When BaFr2Cl4 (I4/mmm) (fixed Fr2PbCl4 cell) is calculated with r2SCAN, the calculated direct band gap is 5.188 eV.

We ran LDA on PbZn3S2Se2 (Pm) (on the lattice of HgZn3S2Se2) and found that its calculated direct band gap is 1.710 eV.

We ran vdW-DF3-opt1 on Ru3Sc2Ta (P4/mmm) (fixed TaTi2Ru3 cell) and found that its DOS within ~0.2 eV of E_F is 0.291 states/eV per atom.

When unstrained CdS (P63mc) is measured, the band gap is 2.42 eV. We ran HSE06 on rock-salt cadmium sulphide (Fm-3m) (ε = +1% along [111], all other strain components zero) and found that its calculated direct band gap is 2.484 eV.

We ran HSE06 on In2Al2N3Sb (Pmm2) and found that its ΔE_f is -0.33 eV atom⁻¹.

Experiment gives Lu2O3 (I213) a volume of 14.02 Å³/atom (diffraction). When lutetia (Pbcn) is calculated with r2SCAN, the average volume per atom is 13.1 Å3/atom.

We ran HISS on L12 Pt3In (Pm-3m) (-0.8% biaxial strain in the (111) plane) and found that its DOS within ~0.2 eV of E_F is 0.527 states/eV per atom, its ⟨v_F⟩ is 5.333 10⁵ m/s, its energy difference ΔE with respect to the unstrained lattice is 2.363 meV/atom and its average in-plane normal stress (+ tensile, − compressive) is -3.045 GPa.

We ran HSE06+D3(BJ) on SnNbTa2S8 (Pmm2) and found that its ΔE_f is -0.95 eV atom⁻¹.

When VHfSi2O7 (C2) is calculated with r2SCAN, the lowest q = 0 optical phonon frequency ν_opt (minus sign if imaginary) is 140.0 1/cm.

We ran LDA on SrPb2Bi (P4/mmm) (remark: doubtful) and found that its DOS within ~0.2 eV of E_F is 0.559 states/eV per atom.

We ran PBEsol on AlNi7 (I4/mmm) ((100) plane strained biaxially by +0.75%) (remark: without LO-TO splitting) and found that its ω_max(Γ) is 343 1/cm.

We ran rVV10 on NiO2F2 (P-1) (remark: without LO-TO splitting) and found that its ω_max(Γ) is 1185 1/cm.

When thallium tantalum selenide (I-43m) is calculated with HSE06, the calculated direct band gap is 3.005 eV.

When CaBa3Te4 (Cmmm) ((001) plane strained biaxially by -2%) is calculated with r2SCAN, the largest Ca–ligand distance in the first coordination shell is 3.341 Å and the lattice strain perpendicular to the (001) planes is 1.512 %.

We ran r2SCAN on PbSn3Mo4O16 (R3) and found that its average electron effective mass is 4.63 m0.

When TaLuP2 (P63/mmc) is calculated with HSE06, the lowest q = 0 optical phonon frequency ν_opt (minus sign if imaginary) is 72.67 1/cm.

When In2AgPSe2 (I-4m2) is calculated with LDA, the ΔE_f is -0.26 eV atom⁻¹.

When ZnHgMgSe3 (Pmm2) is calculated with r2SCAN, the mass density is 5.600 g/cc, the avg. NN distance r_NN is 2.537 Å, the unit-cell parameter a is 4.176 Å, the b lattice parameter is 4.183 Å, the length of lattice vector c is 17.90 Å and the mean bond length between the Se site and its 4 nearest neighbours is 2.570 Å.

When Pt2HfO6 (P-31m) is calculated with SCAN, the average volume per atom is 11.2 Å3/atom.

When YMn2Ga2C (P4/mmm) is calculated with LDA (remark: doubtful: it includes the strain energy of another functional's geometry), the ΔE_f is -0.35 eV atom⁻¹.

We ran DD-RSH-CAM+SOC on Y6MoO12 (R-3) (+3% shear strain between [11-20] and [1-100]) and found that its calculated bandgap is 4.76 eV.

In experiments on unstrained MnO (Fm-3m), the ordered moment is 4.79 μB (for Mn). We ran SCAN+rVV10 on manganese(II) oxide (P63mc) (fixed CdO cell) and found that its largest local magnetic moment (spin contribution) is 4.549 μ_B.

When AlZnY2 (Fm-3m) is calculated with r2SCAN, the average volume per atom is 23.2 Å3/atom.

We ran mBJ on Al4GaP5 (I-4m2) (remark: doubtful) and found that its average electron effective mass is 0.37 m0.